Calculated properties

Crystal & Symmetry & measured & Method & Result \\
\hline
NaAgPdF$_6$ & P-31c & - & HSE & calculated least direct gap 2.24 eV; calculated band gap with spin-orbit coupling 2.21 eV \\
AgBiOS & P4/nmm & band gap = 1.5 eV (tetragonal ZrSiCuAs type, powder, diffuse reflectance UV-Vis) & HSE & calculated least direct gap 1.70 eV; calculated band gap with spin-orbit coupling 1.12 eV; calculated least direct gap with spin-orbit coupling 1.43 eV \\
COS & R3m & - & HSE & calculated least direct gap 6.07 eV; calculated band gap with spin-orbit coupling 5.89 eV \\
U(P2S6)2 & I41/a & - & HSE & calculated least direct gap 2.63 eV \\
BaWN$_3$ & P1 & - & HSE & calculated least direct gap 2.55 eV; calculated band gap with spin-orbit coupling 2.02 eV; calculated least direct gap with spin-orbit coupling 2.45 eV \\
Ba2FeS3 & Pnma & - & HSE & calculated least direct gap 2.45 eV \\
C$_{18}$H$_{16}$FNO$_2$ & P2$_1$ & - & HSE & calculated least direct gap 3.86 eV; calculated band gap with spin-orbit coupling 3.86 eV \\
Ag2GaAlTe4 & I-4 & - & GW (G0W0 from r2SCAN) & calculated least direct gap 1.77 eV; quasiparticle weight at valence top 0.77; quasiparticle weight at conduction bottom 0.79; calculated band gap with spin-orbit coupling 1.61 eV; calculated least direct gap with spin-orbit coupling 1.61 eV \\
C2H4F2O6Pb2S2 & C2/c & - & HSE & calculated least direct gap 5.85 eV; calculated band gap with spin-orbit coupling 5.26 eV; calculated least direct gap with spin-orbit coupling 5.30 eV \\
WMo$_3$Se$_4$S$_4$ & P-6m2 & - & HSE & calculated least direct gap 0.91 eV; calculated band gap with spin-orbit coupling 0.61 eV; calculated least direct gap with spin-orbit coupling 0.61 eV \\
CuSeO$_3$ & P2$_1$/c & - & HSE & calculated least direct gap 3.64 eV \\
FrCrBr$_3$ & C2/m & - & r2SCAN+U+rVV10 & calculated least direct gap 1.11 eV; calculated band gap with spin-orbit coupling 1.10 eV \\